{"formula": "monoclinic Ag1 F4 Li1(001) slab", "sg": "No. 14", "case": "d_slab = 8.1 Å", "xc": "HSE06@PBE", "calculated band gap [eV]": 3.3}
{"formula": "SiO2", "case": "(001) film, about 9 Å thick, with S for the outermost O", "xc": "HSEsol", "calculated band gap [eV]": 4.1}
{"formula": "orthorhombic ordered NiGe0.5Si0.5(110) slab", "sg": "No. 25", "case": "d_slab = 9.1 Å", "xc": "DFT-LDA", "calculated band gap [eV]": 0.0}
{"formula": "rhombohedral Ni1 Pt1(11-20) slab", "sg": "No. 166", "case": "d_slab = 6.7 Å", "xc": "revPBE", "calculated band gap [eV]": 0.0, "expt.": "bulk Pt0.5Ni0.5 (alloy, disordered fcc, Fm-3m): band gap 0 eV (a metal, no gap)"}
{"formula": "trigonal ordered Hg0.5Zn0.5Te(11-20) slab", "sg": "No. 156", "case": "d_slab = 4.5 Å", "xc": "HSEsol", "calculated band gap [eV]": 2.7}
{"formula": "w-boron nitride", "sg": "No. 186", "xc": "r2SCAN meta-GGA", "calculated band gap [eV]": 5.7, "expt.": "BN (hexagonal layered, P63/mmc): band gap 6.08 eV (two-photon excitation spectroscopy)"}
{"formula": "ZnTe", "sg": "P6422", "case": "(10-10) surface, 13.5 Å film", "xc": "HSE06@PBE", "calculated band gap [eV]": 1.4, "expt.": "bulk ZnTe (cubic, F-43m): band gap 2.26 eV (300 K)"}
{"formula": "hexagonal Ba1 Bi1 Li1", "sg": "No. 187", "xc": "DFT (PBEsol)", "calculated band gap [eV]": 0.3}
{"formula": "alpha-germanium monoselenide", "case": "ultrathin sheet, 2 monolayers", "xc": "HSE06@PBE", "calculated band gap [eV]": 1.4, "expt.": "GeSe (Pnma): band gap 1.26 eV (nanostructure, 4 layers, diffuse reflectance)"}
{"formula": "trigonal C1 Mg2 O1 Sr1(11-20) slab", "sg": "No. 156", "case": "d_slab = 3.7 Å", "xc": "DFT (PBEsol)", "remark": "doubtful: the gap is so narrow that the bands may be crossed or inverted", "calculated band gap [eV]": 0.0}
{"formula": "monoclinic Ca2 Hf1 O6 Sn1", "sg": "No. 14", "xc": "DFT-LDA", "calculated band gap [eV]": 4.5}
{"formula": "tetragonal Bi1 Br5 Cl1 Cs2 In1", "sg": "No. 107", "xc": "HSE06 hybrid DFT", "calculated band gap [eV]": 1.4}
{"formula": "monoclinic Al2 Ga1 In1 S4 Se2", "sg": "No. 6", "xc": "GW (G0W0 from PBE)", "calculated band gap [eV]": 2.0}
{"formula": "ordered Ga0.5Al0.5N", "case": "(11-20)-cut slab, ~8 Å thick", "xc": "HSE06@PBE", "calculated band gap [eV]": 3.3}
{"formula": "Sn7GeSi4C4", "sg": "Cm", "xc": "r2SCAN meta-GGA", "calculated band gap [eV]": 0.0}
{"formula": "rhombohedral Ga1 In1 Li3(11-20) slab", "sg": "No. 160", "case": "d_slab = 11.5 Å", "xc": "DFT (PBEsol)", "calculated band gap [eV]": 0.0}